Calculated properties

[DFT (LDA)] VClBr3 (Pmn21): magnetic moment = 0.20 μB per atom
[HSE06+D3] C12H9NOS2 (P2_1/c, monoclinic), at 2 gigapascals: cell volume per atom = 9.7 Å³/atom; vs experimental value: C12H9NOS2 (P21/c) at ambient pressure: volume 11.04 Å³/atom (100 K, diffraction)
[r2SCAN+D3(BJ)] Mo3PtS7Te (Pm, monoclinic), +1.2% uniaxial deformation along [100]: cell volume per atom = 19.9 Å³/atom
[PET-OMat-S (machine-learned potential)] AgNiSn (F-43m, cubic): E_f = -0.02 eV atom⁻¹
[DFT-r2SCAN] AlB2-type chromium diboride (P6/mmm, hexagonal): density of electronic states g(E) within roughly 0.2 eV on either side of the Fermi level = 0.344 states/eV per atom, mean carrier speed at the Fermi energy = 3.787 10⁵ m/s, near-EF spin polarization = 63.31 %, maximum site-projected spin moment = 2.070 Bohr magnetons; vs experimental value: ordered moment 0.5 μB (for Cr, in a cycloidal order, by neutron scattering, on a very thin sample)
[DFT-r2SCAN] TaPt2Al2Ge (I4/mmm): cell volume per atom = 15.3 Å³/atom
[r2SCAN+D3(BJ)] C18H10Cl2N2O4 (P2_1/c, monoclinic), at 6 gigapascals: cell volume per atom = 8.3 Å³/atom; vs experimental value: C18H10Cl2N2O4 (P21/c) at ambient pressure: volume 10.73 Å³/atom (300 K, diffraction)
[DFT-PBEsol] C4H14F2CoN2O6 (P2_1/c, monoclinic): F-site bond length averaged over the 5 nearest neighbours = 1.967 Å
[DFT-r2SCAN] Hf2NbVO8F2 (Cm, monoclinic): lattice parameter a = 9.188 Å, lattice parameter b = 6.972 Å, c = 8.086 Å, D_calc = 4.863 g/cm^3, ⟨dNN⟩ = 1.848 Å, interaxial angle β in the conventional cell = 118.5 degrees
[DFT-r2SCAN] Eu2Au4AgSn3 (P-4m2, tetragonal): magnetic moment = 1.40 μB per atom
[DFT-PBEsol] Ca3Cu2Be2P4 (P-3m1, trigonal): cell volume per atom = 17.2 Å³/atom
[DFT-PBEsol] Sr3CoBi2O9 (P-3m1, trigonal): density of electronic states g(E) within roughly 0.4 eV on either side of the Fermi level = 0.344 states/eV per atom, near-EF spin polarization = -69.91 %, maximum site-projected spin moment = 0.981 Bohr magnetons
[DFT-r2SCAN] Cd3Zn2Se3Te2 (R3m, rhombohedral), at 1 gigapascals: density of electronic states g(E) within roughly 0.2 eV on either side of the Fermi level = 0.215 states/eV per atom
[HISS] NiSn (C2/m, monoclinic): calculated electronic band gap = 0.00 eV
[MS0] V5S4Se6 (P3m1), on the lattice of Sn5S4Se6: magnetic moment = 0.39 μB per atom
[DFT-PBEsol] InGaAlSb3 (Cm), +3% uniaxial strain along [001], other dimensions held: lowest zone-center optical phonon frequency (negative if imaginary) = 46.58 cm⁻¹
[DFT-r2SCAN] LiBaOH (P4/nmm, tetragonal) (remark: doubtful): orientationally averaged effective hole mass (harmonic average) = 0.994 m_0
[HSE06+D3(BJ)] Mg2In2Se3Te2 (P-3m1, trigonal), with the lattice vectors of Mg2In2S3Te2: calculated minimum direct band gap = 2.258 eV
[PET-OMat-S (machine-learned potential)] Sr2HfSe4 (P2_1/m, monoclinic): lowest zone-center optical phonon frequency (negative if imaginary) = -37.73 cm⁻¹
[DFT-PBEsol] LiTaRhTl (F-43m, cubic): elastic stiffness constant C44 = 87.96 GPa, Poisson's ratio (Voigt–Reuss–Hill average) = 0.330, longitudinal wave velocity of the polycrystalline aggregate = 4.278 km/s, aggregate shear-wave velocity VS = 2.158 km/s, Debye temperature ΘD from the average sound velocity = 287.3 K
[PET-OMat-S (machine-learned potential)] Sc4As2SbSe (P2/m, monoclinic), (001) biaxial strain, ε = +1.2%: ΔE vs. the undeformed cell = 2.398 meV atom⁻¹, average in-plane stress (σxx + σyy)/2 (tensile > 0) = 1.475 GPa
[DFT-r2SCAN] SrCo4P3 (P4/mmm), on the lattice of SrRh4P3: density of electronic states g(E) within roughly 0.2 eV on either side of the Fermi level = 0.746 states/eV per atom
[LAK] lithium oxide (Li2O) (Pnma, orthorhombic) (remark: doubtful: it includes the strain energy of another functional's geometry): E_f = -1.93 eV atom⁻¹; vs experimental value: Li2O (fluorite type, Fm-3m): formation enthalpy -142.4 kcal/mol (298 K)
[SCAN] cesium oxide (Cs2O) (Pnma, orthorhombic): E_f = -1.11 eV atom⁻¹; vs experimental value: Cs2O (hexagonal, R-3m): formation enthalpy -346 kJ/mol (298 K)
[MACE-MPA-0 (machine-learned potential)] Sr4Sn3O10 (I4/mmm, tetragonal), (100) biaxial strain, ε = +2.4%: ΔE vs. the undeformed cell = 13.66 meV atom⁻¹, average in-plane stress (σxx + σyy)/2 (tensile > 0) = 5.968 GPa
[DFT-PBEsol] InGa3Al2N6 (C222, orthorhombic), (001) biaxial strain, ε = -1%: lowest zone-center optical phonon frequency (negative if imaginary) = 145.7 cm⁻¹, ε∞ (isotropic average) = 5.766, long-wavelength index of refraction (isotropic average) = 2.401
[DFT-r2SCAN] CsInTe2 (Ama2, orthorhombic): orientationally averaged effective hole mass (harmonic average) = 0.682 m_0
[MACE-MPA-0 (machine-learned potential)] YCdAsO (P4/nmm, tetragonal) (remark: without LO-TO splitting): highest-frequency Γ mode without LO–TO splitting = 376 cm⁻¹
[DFT-PBEsol] LaAu2CdGa2 (P-3m1, trigonal), uniaxial ε_[0001] = +3%, ε⊥ = 0 (remark: doubtful): ΔE vs. the undeformed cell = 5.366 meV atom⁻¹
[rVV10] C12H10S2 (P21/c): E_f = 0.07 eV atom⁻¹
[DFT-PBEsol] Ba2ZnTeO6 (R-3m, rhombohedral): cell volume per atom = 14.0 Å³/atom
[PBEsol+DMFT] Rb2PdPtO4 (Amm2), +2.4% biaxial strain in the (100) plane: maximum long-time d-shell magnetic moment in the paramagnetic phase = 0.062 Bohr magnetons, largest instantaneous d-shell magnetic moment = 0.904 Bohr magnetons, quasiparticle mass enhancement = 1.007